Simulation summary

We ran PBEsol on D022 Al3Ti (space group I4/mmm, No. 139) and found that its electronic DOS in a window of about ±0.2 eV centered on the Fermi energy is 0.436 states/eV per atom, its VRH shear modulus G is 92.10 GPa, its VRH-averaged elastic modulus E is 216.7 GPa, its single-crystal elastic constant C11 is 201.7 GPa, its single-crystal elastic constant C12 is 89.21 GPa and its single-crystal elastic constant C13 is 48.91 GPa. As measured, it has a shear modulus of 93 GPa (tI8, polycrystal, average of single-crystal constants), a Young's modulus of 215 GPa, a C11 of 217.7 GPa (tetragonal, single crystal), a C12 of 57.7 GPa (tetragonal, single crystal) and a C13 of 45.5 GPa (tetragonal, single crystal). When stannite Cu2HgSiTe4 (space group I-42m) is calculated with PBEsol, the average volume per atom is 27.3 A^3/atom. When CrSrSbO4 (space group Pnma, No. 62) is calculated with PBE+U, the maximum local spin moment is 2.880 μ_B. We ran MACE-MPA-0 (machine-learned potential) on PdCo (space group P-6m2, No. 187) and found that its enthalpy of formation is 0.10 eV per atom. We ran PET-MAD-S 1.6 (machine-learned potential) on ordered Ge0.5Si0.5C (space group P3m1, No. 156) (ordered P3m1 structure with 12% unlike-atom pairs) and found that its E − E(P3m1 order, 25% unlike pairs) is 1.425 meV per atom. When SbNbTe4 (space group P-6m2, No. 187) (uniaxially strained by +1.2% along [1-100]) is calculated with LDA, the electronic DOS in a window of about ±0.2 eV centered on the Fermi energy is 0.875 states/eV per atom, the strain energy is 0.333 meV per atom and the uniaxial stress (tension positive) is 0.450 GPa. We ran PBE on MoV2P12 (space group C2/c, No. 15) and found that its enthalpy of formation is -0.29 eV per atom. We ran WC on Co (space group Fm-3m, No. 225) (uniaxially strained by +1% along [111]) and found that its average volume per atom is 10.5 A^3/atom. Experimentally, unstrained Co (Fm-3m) has a volume of 11.13 Å³/atom (diffraction). When NiPtW2 (space group Pmmm, No. 47) is calculated with PET-OMat-S (machine-learned potential) (remark: without LO-TO splitting), the top zone-centre optical mode is 211 cm-1. When C5HfN8 (space group I-4, No. 82) is calculated with PBEsol (remark: doubtful), the electron effective mass m* is 2.10 m0. When InBNAs (space group R3m, No. 160) is calculated with PBEsol, the incompressibility is 121 GPa. When Nb2Hf3N5 (space group R-3m, No. 166) is calculated with LDA, the electronic DOS in a window of about ±0.2 eV centered on the Fermi energy is 0.327 states/eV per atom. When ordered Sn0.25Ge0.125Si0.625 (space group Cmm2, No. 35) is calculated with GFN1-xTB (tight binding) (remark: without LO-TO splitting), the top zone-centre optical mode is 467 cm-1. We ran r2SCAN on ordered Cd0.8Zn0.2Te (space group Imm2, No. 44) (biaxially strained by -1% in the (001) plane) and found that its average volume per atom is 33.6 A^3/atom. When OsGe (space group P213) (on the lattice of OsSi) is calculated with PW91, the calculated minimum direct band gap is 0.435 eV. When Al3Ga2InN6 (space group Cm, No. 8) (uniaxially strained by -1.5% along [100]) is calculated with MACE-MPA-0 (machine-learned potential), the average volume per atom is 11.7 A^3/atom.